Simulation summary

Task: estimate the r²SCAN result for tetragonal yttrium copper telluride (YCu5Te) [P4/mmm] (remark: doubtful: two programs disagree under PBEsol).
Answer: mean nearest-neighbour (NN) spacing 2.743 Å

Q: What does HSE give for TiIrPtAu [Pmmm]?
A: The E_form is -0.63 eV per atom.

Task: estimate the GGA-PBEsol result for hexagonal intermetallic Y3Pt2NiGa3 [P-62m].
Answer: Voigt–Reuss–Hill shear modulus 43.06 GPa, VRH Young's modulus 114.8 GPa, elastic constant C11 160.6 GPa, elastic constant C12 80.60 GPa, elastic constant C13 100.6 GPa and elastic constant C33 150.2 GPa

Q: What does GGA-PBEsol give for hexagonal N2 Te1 Zr2 [P6_3/mmc] (at 10 gigapascals)?
A: The lowest Γ-point phonon frequency excluding acoustic modes (imaginary reported as negative) is 82.84 cm^-1.

Q: What does BLYP give for cubic potassium bismuth ruthenium oxide (K2BiRuO6) [Fm-3m]?
A: The N(E) within ~0.2 eV of EF is 0.582 states/eV per atom, the spin polarization P close to the Fermi level is 57.72 % and the max. atomic spin moment ms is 0.509 μB.

Q: What does HSE give for cubic antiperovskite Ca3SnO ((110) biaxial strain, ε = +0.75%)?
A: The lowest Γ-point phonon frequency excluding acoustic modes (imaginary reported as negative) is 108.8 cm^-1.

Q: What does LDA give for LiBa2AgAs2 [P-6m2]?
A: The harmonic mean of the directional hole effective masses is 0.086 m_0.

Q: What does r²SCAN give for trigonal Mg1 S2 Te4 Zn5 [P3m1] (at 6 gigapascals)?
A: The calculated minimum direct band gap is 0.812 eV.

Q: What does WC give for cubic intermetallic Rh3Sn [Pm-3m]?
A: The average volume per atom is 15.1 Å^3/atom.

Q: What does r²SCAN give for cubic sodium yttrium ruthenium hydride (NaYRuH6) [F-43m] ((111) biaxial strain, ε = -1.6%) (remark: without LO-TO splitting)?
A: The highest Γ-point phonon frequency is 1903 cm^-1.

Task: estimate the HSE result for orthorhombic intermetallic Ti4Ta3VMn2 [Amm2] (remark: doubtful: it relaxed to a cell whose proportions differ from the given one's by over 8%).
Answer: calculated E_gap 0.00 eV

Task: estimate the GGA-PBEsol result for wurtzite InSb [P63mc] (+1.8% shear strain between [1-100] and [0001]) (remark: without LO-TO splitting).
Answer: highest Γ-point phonon frequency 175 cm^-1
Experiment gives unstrained InSb (zincblende, F-43m) a highest zone-centre phonon of 179.6 cm⁻¹ (300 K, polarized micro-Raman).

Q: What does GW (G0W0 from r2SCAN) give for two-layer pseudowollastonite (calcium metasilicate) ((001) biaxial strain, ε = +1%)?
A: The calculated minimum direct band gap is 7.449 eV.

Q: What does r2SCAN+rVV10 give for trigonal cesium lead antimonide (CsPbSb) [P3m1]?
A: The calculated E_gap is 0.49 eV.

Q: What does HSE give for trigonal intermetallic PtAl5 [P-3m1]?
A: The N(E) within ~0.2 eV of EF is 0.283 states/eV per atom, the Voigt–Reuss–Hill shear modulus is 36.77 GPa, the VRH Young's modulus is 98.56 GPa, the elastic constant C11 is 133.4 GPa, the elastic constant C12 is 74.75 GPa and the elastic constant C13 is 86.64 GPa.

Task: estimate the GGA-PBEsol result for trigonal Al2 Ga1 N2 P1 [P3m1] (uniaxial strain ε = -2.25% along [11-20]).
Answer: average volume per atom 13.5 Å^3/atom

Task: estimate the LDA result for Ca2MgNP [P4/mmm].
Answer: E_form -1.27 eV per atom

Q: What does SevenNet-0 (machine-learned potential) give for hcp aluminum [P6_3/mmc] (remark: without LO-TO splitting)?
A: The highest Γ-point phonon frequency is 230 cm^-1.

Q: What does r²SCAN give for monoclinic Ba1 Cl3 S3 Sr2 Tl3 [Cm] ((001) biaxial strain, ε = -1%)?
A: The E(ε) − E(0) is 1.007 meV atom⁻¹ and the average in-plane normal stress (+ tensile, − compressive) is -0.500 GPa.

Q: What does r2SCAN+D3(BJ)-ATM give for tetragonal barium gallate (BaGa2O4) [I4_1/a]?
A: The E_form is -2.15 eV per atom.

Q: What does N12 give for tetragonal As4 Be1 Si2 Zn1 [I-4]?
A: The harmonic mean of the directional hole effective masses is 0.221 m_0, the Voigt–Reuss–Hill shear modulus is 54.98 GPa, the VRH Young's modulus is 134.9 GPa, the elastic constant C11 is 134.2 GPa and the elastic constant C12 is 55.21 GPa.

Task: estimate the GGA-PBEsol result for Lu4C3 [I-43d] (remark: without LO-TO splitting).
Answer: highest Γ-point phonon frequency 554 cm^-1

Task: estimate the r²SCAN result for monoclinic Co1 Ni2 P6 Si3 [C2].
Answer: average volume per atom 16.6 Å^3/atom

Task: estimate the EAM (force field) result for Zr2PdCu3Al2 [P3m1].
Answer: bulk modulus K 104 GPa

Q: What does PET-OMat-S (machine-learned potential) give for rhombohedral Ca2 N4 Se1 Sr6 [R3m]?
A: The highest Gamma-point phonon wavenumber of the calculated cell is 423.2 cm^-1 and the excess enthalpy over a mechanical mixture of F-43m Ca8N4Se and F-43m Sr8N4Se is -1.796 meV atom⁻¹.

Q: What does GGA-PBEsol give for monoclinic magnesium hafnium zirconium nitride (Mg2HfZrN4) [P2/m]?
A: The bulk modulus K is 190 GPa.

Task: estimate the LDA result for Na2MoBr6 [R-3].
Answer: N(E) within ~0.2 eV of EF 0.618 states/eV per atom, spin polarization P close to the Fermi level 100 % and max. atomic spin moment ms 1.666 μB

Task: estimate the r²SCAN result for triclinic lutetium oxide (LuO2) [P-1].
Answer: average volume per atom 12.5 Å^3/atom

Q: What does r²SCAN give for rhombohedral Ba4 Br1 I1 N2 [R-3m]?
A: The average volume per atom is 30.6 Å^3/atom.

Task: estimate the RS-DDH result for cubic K2 O6 Te1 Ti1 [Fm-3m].
Answer: calculated E_gap 3.34 eV

Q: What does GGA-PBEsol give for CaSbAsO6 [P312]?
A: The calculated E_gap is 3.13 eV.

Q: What does GGA-PBEsol give for triclinic Ag1 Ca1 Ga1 S1 Se2 [P1]?
A: The average volume per atom is 23.7 Å^3/atom.